Simulation summary

Formula, Space group, Theory, Calculated direct band gap [eV], experiment
ordered GeS₀.₅Se₀.₅, Pmc2₁, SCAN, 1.269, "GeS0.5Se0.5 (alloy, Pnma): smallest direct gap 1.38 eV (polarised absorption and photoreflectance)"